r2SCAN gives SiO2N (R-3) a crystal density of 1.87 g cm⁻³, a decomposition energy (negative if stable) of 11 meV/atom and an E_coh per atom of 6.04 eV/atom.
r2SCAN predicts that Ni2SiP3 (Pm) has a crystal density of 4.78 g cm⁻³, a decomposition energy (negative if stable) of 63 meV/atom, an E_coh per atom of 4.38 eV/atom and a total DOS at the Fermi energy of 0.18 per eV per atom.
PBE gives RbTaN2 (R-3m) a net spin moment of 0.00 μ_B/atom.
r2SCAN predicts that GdYN2 (R-3m) has a V/N of 15.0 A^3/atom.
r2SCAN gives Sr2CuNiO4 (P4/mmm) a maximum local moment m_max of 0.51 μB and a μ_0M_s of 0.00 T.
r2SCAN predicts that NaCuMnTe2 (Fdd2) has a ΔEf of -0.55 eV/atom.
PBE gives YCr2Si2 (I4/mmm) a crystal density of 5.06 g cm⁻³, a decomposition energy (negative if stable) of 61 meV/atom, an E_coh per atom of 4.80 eV/atom and a total DOS at the Fermi energy of 0.36 per eV per atom.
r²SCAN+U gives Ra2CoPdO4 (I4/mmm) a ΔEf of -1.82 eV/atom.
HSE06 predicts that omeiite (OsAs2) (Pnnm) has a calculated band-gap energy of 1.27 eV. Experimentally, it has a band gap of 0.9 eV (powder, 300 K, optical reflectance).
r²SCANh predicts that Sr2LuTaO6 (I4/m) has a calculated Eg^dir of 5.19 eV, a crystal density of 7.58 g cm⁻³ and a decomposition energy (negative if stable) of 10 meV/atom.
derived from G0W0 with the Wannier-Mott model (from r²SCAN) predicts that Sr2H3Br (P-3m1) has a calculated abs(Eg,opt − 4.4 eV) of 0.52 eV.
AFQMC on the volume (with the RPA's size correction and r²SCAN's curve) predicts that CdAl2GeN4 (Pmn21) has a V0 (AFQMC) of 11.75 A^3/atom and an AFQMC bulk modulus of 182 GPa.
r2SCAN predicts that Ba2TaReO6 (Fm-3m) has a V/N of 13.5 A^3/atom.
r²SCAN+U predicts that NaFeF3 (Cmcm) has a net spin moment of 0.00 μ_B/atom.
r2SCAN gives SrIn4 (C2/m) a decomposition energy (negative if stable) of 114 meV/atom.
r²SCANh predicts that Tl2TiGe3O9 (P63/m) has a net spin moment of 0.00 μ_B/atom.